r2SCAN predicts that Ca2TiSnO6 (space group P4/mmm) (on the lattice of Pb2TiSnO6) (remark: doubtful) has an electron band mass of 0.73 m₀.
As measured, CdF2 (Fm-3m) has a = 5.384 Å (before shock compression) and a density of 6.33 g/cm³ (298 K). r2SCAN gives fluorite cadmium difluoride (space group Fm3̄m) a unit cell dimension a of 5.404 Å, a density of 6.332 g cm⁻³, an average distance from each atom to its closest neighbor of 2.340 Å, a shortest Cd–neighbor distance in the first coordination shell of 2.340 Å and a longest Cd bond length in the first coordination shell of 2.340 Å.
PBEsol predicts that In2GaAlN4 (space group Pc) (+0.8% biaxial strain in the (001) plane) has a unit cell dimension a of 5.764 Å, a b lattice parameter of 6.738 Å, a c-axis lattice parameter of 5.700 Å, a density of 6.055 g cm⁻³, an average distance from each atom to its closest neighbor of 1.981 Å and a shortest N–neighbor distance in the first coordination shell of 1.911 Å.
rev-vdW-DF2 gives orthorhombic Pd₃AlPb₂Br₂ (space group Imm2) (at 4.5 GPa) a longest Br bond length in the first coordination shell of 2.854 Å and a volumetric change of -10.87 %.
r2SCAN gives orthorhombic Ti₃WGe₈ (space group Amm2) a cell volume per atom of 16.2 Å³/atom.
PET-MAD-S 1.6 (machine-learned potential) gives GeSi3 (space group P3m1) a bulk modulus of 84 GPa.
PBEsol predicts that Zr3TiZnAl3 (space group Pm) has a theoretical E_gap of 0.00 eV.
AM05 predicts that hexagonal LiGaGe (space group P6₃mc) (+1% biaxial strain in the (0001) plane) has a strain energy of 1.992 meV atom⁻¹ and an average in-plane normal stress (+ tensile, − compressive) of 1.581 GPa.
r2SCAN+rVV10 predicts that tetragonal P₂Pd (space group I4/mmm) has a frequency of the lowest Γ-point optical mode (negative values denote imaginary frequencies) of -233.6 cm^-1.
r2SCAN gives TaSnC2 (space group P-4m2) (remark: doubtful: it includes the strain energy of another functional's geometry) a formation energy per atom of 0.44 eV atom⁻¹.
Experiment gives unstrained TaSe2 (P63/mmc) a volume of 21.67 Å³/atom (diffraction). optB88-vdW predicts that 1T-tantalum(IV) selenide (space group P3̄m1) (+2% biaxial strain in the (0001) plane) has a cell volume per atom of 23.5 Å³/atom.
r2SCAN predicts that monoclinic Zr₅C₃Si₂ (space group C2/m) (at 3 GPa) has a density of states within about 0.2 eV of the Fermi energy of 0.303 states/eV per atom.
When unstrained AlP (zincblende, F-43m) is measured, the smallest direct gap is 3.62 eV (300 K, excitonic gap, photoluminescence). HSE06 predicts that AlP (space group Pa-3) (on the lattice of AlAs) has a theoretical smallest valence-to-conduction band gap at the same k-point of 1.562 eV.
GFN1-xTB (tight binding) gives β1-trinickel silicide (at 10 GPa) a cell volume per atom of 11.2 Å³/atom.
revPBE predicts that monoclinic Ti₃GeO₈ (space group Cm) has a theoretical smallest valence-to-conduction band gap at the same k-point of 2.622 eV.
PET-OMat-S (machine-learned potential) gives monoclinic La₂FeCoO₆ (space group C2/m) a cell volume per atom of 11.9 Å³/atom.
PBE gives a sheet of Sb2Te3 (+1% uniaxial strain in its plane, at right angles to a shortest lattice vector) an ionization potential (IP) of 4.70 eV.
SCAN gives TiCoCu2 (space group Pmmm) (+1.5% uniaxial strain along [100]) (remark: doubtful) a magnetic moment per atom of 0.09 μB per atom.
MACE-MPA-0+D3(BJ) (machine-learned potential) predicts that Mg2Zn4SSe5 (space group P3m1) has a formation energy per atom of -0.88 eV atom⁻¹.
In experiments on SiO2 (P3221), the bulk modulus is 38 GPa (quartz, 300 K). PBE gives α-quartz SiO2 (space group P3221) a bulk modulus of 37 GPa.
PET-OMAD-S (machine-learned potential) gives orthorhombic AgCu₂Sn (space group Pmn2₁) (-0.5% biaxial strain in the (001) plane) a cell volume per atom of 15.2 Å³/atom.
PET-OMat-S (machine-learned potential) predicts that trigonal AuCuBr₂ (space group P3m1) has a frequency of the lowest Γ-point optical mode (negative values denote imaginary frequencies) of -34.44 cm^-1.
HSEsol predicts that rhombohedral LaSb₅O₁₂ (space group R3̄m) (+1.2% biaxial strain in the (0001) plane) has a theoretical E_gap of 4.32 eV.
optB88-vdW predicts that hexagonal Nb₅C₆ (space group P6₃/mcm) has a density of states within about 0.4 eV of the Fermi energy of 0.347 states/eV per atom.